DFT results

## monoclinic ordered Mg0.8Zn0.2O (1 0 0) surface in C2/m, t_film = 17.2 Å
r²SCAN results
electron affinity χ: 3.8 eV

## SnSi3C2Ge2 in P3m1, neutral Ge vacancy (3-fold site), 32-atom cell
GGA-PBE results
electronic density of states near the Fermi level (within about 0.4 eV): 0.178 states/eV per atom

## orthorhombic NbMoSe4 in Pmmn, 2D sheet, thickness 1 layer
PBE+D3(BJ) results
formation energy from the elements: -0.6 eV atom⁻¹

## monoclinic HfZrSiGeO8 in P2
GGA-PBE results
density: 5.669 g/cm^3
average nearest-neighbour interatomic distance: 1.879 Å
cell parameter a: 5.385 Å
length of lattice vector b: 5.389 Å
lattice parameter c: 5.702 Å
conventional unit cell angle β: 118.1 degrees

## trigonal Ti3Ta3Al2C4 in P3m1, neutral carbon interstitial, vs. pure elements, 48 atoms/cell
GGA-PBEsol results
E_form: 1.0 eV

## rhombohedral InGaAsSb (11-20) surface in R3m, t_film = 4.3 Å
DFT-LDA results
IP: 5.2 eV

## orthorhombic SnSSe in Imma
GGA-PBE results
computed energy band gap: 0.5 eV
experiment: SnSSe (alloy, P-3m1): band gap 1.59 eV (nanostructure, diffuse reflectance)

## Co3Pt2Cu3 in P4mm, Ir substituting for Pt (next to 4 Co and 8 Cu), 25% Ir
GGA-PBEsol results
cell parameter a: 3.655 Å
lattice parameter c: 7.197 Å
avg. dopant–NN distance (12 neighbors): 2.573 Å
change in cell volume per atom: -0.346 %

## orthorhombic ordered Hf0.5Ti0.5Si2 in Amm2, neutral silicon vacancy (site 3 of 4), vs. pure elements, 30 atoms/cell
GGA-PBEsol results
E_form: 1.6 eV

## TaMoS2Se2 in P3m1, As substituting for S (next to 3 Ta), 1 in 8
PBE+D3(BJ) results
ΔE_sub: 2.3 eV

## CsRbH4P2O8 in Pm
revPBE results
electron effective mass: 0.51 mₑ

## tetragonal TiNiSi (1 0 0) surface in P4/nmm, t_film = 3.6 Å
DFT-LDA results
remark: doubtful: it includes the strain energy of another functional's geometry
γ_surf: 2.8 J/m^2

## monoclinic ordered W0.5Mo0.5S2 in Cm, 2D sheet, thickness 1 layer
HSE06@PBE results
IP: 6.0 eV

## orthorhombic AgNiAu2Sn2 in Cmcm
PET-OMat-S (machine-learned potential) results
θ_D^el: 149.1 K

## HgZnSeTe in R3m, neutral Se-on-Hg antisite, 28-atom cell
DFT-LDA results
computed HOMO-LUMO gap: 0.000 eV

## B1 zirconium(III) nitride (1 1 0) surface, t_film = 8.0 Å
GGA-PBE results
remark: doubtful: it includes the strain energy of another functional's geometry
γ_surf: 2.7 J/m^2